Calculated properties

Q: What does MACE-MPA-0 (machine-learned potential) give for Al3O4 (space group Imma) (remark: doubtful: it relaxed to a cell whose proportions differ from the given one's by over 8%)?
A: The volume is 9.6 Å³ per atom.

Experiment gives TiH2 (Fm-3m) a volume of 7.25 Å³/atom (diffraction).
Task: estimate the DFT-PBE result for cubic TiH2.
Answer: volume 7.2 Å³ per atom

Q: What does PET-MAD-S 1.6 (machine-learned potential) give for Cs1 O7 Pb2 Rb1 Sn2 (space group P3) (+1% uniaxial strain along [1-100])?
A: The volume is 22.1 Å³ per atom.

Task: estimate the DFT-PBE result for Ca1 Co2 P2 (space group I4/mmm).
Answer: resistivity times mean free path, ρλ (mean over directions) 13.46 10⁻¹⁶ Ω m², resistivity times mean free path, ρλ (in the basal plane) 14.61 10⁻¹⁶ Ω m² and resistivity times mean free path, ρλ (along c) 11.62 10⁻¹⁶ Ω m²

Task: estimate the B3LYP result for Ag2 Ba1 Te4 Zr1 (space group Cmm2) (+1% uniaxial strain along [010], other dimensions held).
Answer: computed smallest direct gap 2.706 eV

Q: What does DFT-r2SCAN give for SnGe2Si3N8 (space group C2) (-1.6% biaxial strain in the (001) plane)?
A: The energy relative to the unstrained cell is 8.665 meV/atom and the mean in-plane stress, positive in tension is -7.727 GPa.

Task: estimate the DFT-PBE result for Nb1 O5 Ta1 (space group Pmc2_1) (-2.25% biaxial strain in the (001) plane, other dimensions held) (remark: doubtful: a control may not isolate what it is meant to, or may not be quite as described).
Answer: hole mass (harmonic mean over directions) 4.199 m_e

Task: estimate the HSE06@PBE result for a two-dimensional crystal of Pt1 S2 Se2 Sn1 (+4.5% biaxial strain in its plane) (remark: doubtful: the step to a band edge, which was taken from another method's bands, may not hold here).
Answer: computed band gap 1.65 eV

Q: What does DFT (LDA) give for ZrSi2 (space group Cmcm) (+0.5% biaxial strain in the (001) plane)?
A: The density of states within about 0.2 eV of the Fermi level is 0.233 states/eV per atom.

Q: What does PET-OMat-S (machine-learned potential) give for Al2 Cu1 Ir1 (space group P4/mmm)?
A: The bulk modulus is 159 GPa.

Q: What does SevenNet-0 (machine-learned potential) give for HfGeSi2O8 (space group C2/m)?
A: The lowest optical phonon at the zone centre (negative if imaginary) is 104.1 cm⁻¹.

Q: What does DFT-PBE give for Hf1 O6 Pb1 Sr2 (space group I4/m) (remark: doubtful: it includes the strain energy of another functional's geometry)?
A: The formation energy is -2.51 eV per atom.